Volume: theory against experiment

### AgC12N2H8Cl (C2)
| source | value | notes |
|---|---|---|
| expt. | 11.08 Å³/atom | 296 K, diffraction |
| r2SCAN+rVV10 | 10.4 Å³/atom | calculated |

### CsCu5Se3 (Pmma)
| source | value | notes |
|---|---|---|
| expt. | 20.49 Å³/atom | 300 K, diffraction |
| PBEsol | 19.85 Å³/atom | calculated |
| HSE06 | 21.4 Å³/atom | calculated |
| r2SCAN | 20.6 Å³/atom | calculated |

### monoclinic double perovskite Sr2YNbO6
| source | value | notes |
|---|---|---|
| expt. | 14.05 Å³/atom | 293 K, diffraction |
| PBEsol | 13.85 Å³/atom | calculated |
| LDA | 13.47 Å³/atom | calculated |
| r2SCAN | 14.09 Å³/atom | calculated |

### (NH4)2Co(H2P2O7)2·2H2O (P-1)
| source | value | notes |
|---|---|---|
| expt. | 9.77 Å³/atom | 301 K, diffraction |
| r2SCAN+U+rVV10 | 9.11 Å³/atom | calculated |

### Cs2SnGe3O9 (P63/m)
| source | value | notes |
|---|---|---|
| expt. | 16.06 Å³/atom | diffraction |
| r2SCAN+rVV10 | 16 Å³/atom | calculated |
| HSE06 | 16.35 Å³/atom | calculated |
| r2SCAN | 16.24 Å³/atom | calculated |

### Er3Ni7B2 (P63/mmc)
| source | value | notes |
|---|---|---|
| expt. | 13.11 Å³/atom | diffraction |
| PBE | 13.04 Å³/atom | calculated |
| r2SCAN | 12.75 Å³/atom | calculated |

### FePO4 (Pbca)
| source | value | notes |
|---|---|---|
| expt. | 15.67 Å³/atom | 295 K, diffraction |
| r2SCAN+U | 15.88 Å³/atom | calculated |

### NaSrCrF6 (P21/c)
| source | value | notes |
|---|---|---|
| expt. | 13.76 Å³/atom | diffraction |
| r2SCAN+U | 13.7 Å³/atom | calculated |

### Cs2WS4 (Pnma)
| source | value | notes |
|---|---|---|
| expt. | 33.20 Å³/atom | 170 K, diffraction |
| HSE06+D3 | 31.89 Å³/atom | calculated |
| r2SCAN+rVV10 | 32.94 Å³/atom | calculated |

### NiRhAs (P4/nmm)
| source | value | notes |
|---|---|---|
| expt. | 13.05 Å³/atom | diffraction |
| expt. | 12.93 Å³/atom | diffraction |
| r2SCAN | 13.08 Å³/atom | calculated |
| PBE | 13.43 Å³/atom | calculated |
| PBEsol | 12.9 Å³/atom | calculated |

### A15 V3Sb
| source | value | notes |
|---|---|---|
| expt. | 15.07 Å³/atom | diffraction |
| r2SCAN | 14.75 Å³/atom | calculated |
| SevenNet-0 (machine-learned potential) | 14.96 Å³/atom | calculated |
| LDA | 14.05 Å³/atom | calculated |

### BiInO3 (Pna21)
| source | value | notes |
|---|---|---|
| expt. | 13.99 Å³/atom | diffraction |
| HSE06 | 14.18 Å³/atom | calculated |
| PBEsol | 13.98 Å³/atom | calculated |
| r2SCAN | 14.15 Å³/atom | calculated |

### Ba5(BO3)3F (Pnma)
| source | value | notes |
|---|---|---|
| expt. | 16.12 Å³/atom | 293 K, diffraction |
| PBE | 16.69 Å³/atom | calculated |
| PBE0 | 16.32 Å³/atom | calculated |
| LDA | 15.2 Å³/atom | calculated |

### C10H14B2Cl4N2O4Pt (P-1)
| source | value | notes |
|---|---|---|
| expt. | 11.71 Å³/atom | 293 K, diffraction |
| r2SCAN+rVV10 | 11.07 Å³/atom | calculated |

### Heusler LiAg2Sn
| source | value | notes |
|---|---|---|
| expt. | 17.90 Å³/atom | 293 K, diffraction |
| r2SCAN | 18.12 Å³/atom | calculated |
| BLYP | 20.31 Å³/atom | calculated |
| LDA | 17.02 Å³/atom | calculated |

### C18H16 (P21/c)
| source | value | notes |
|---|---|---|
| expt. | 9.27 Å³/atom | 291 K, diffraction |
| expt. | 9.49 Å³/atom | 90 K, diffraction |
| r2SCAN+rVV10 | 8.59 Å³/atom | calculated |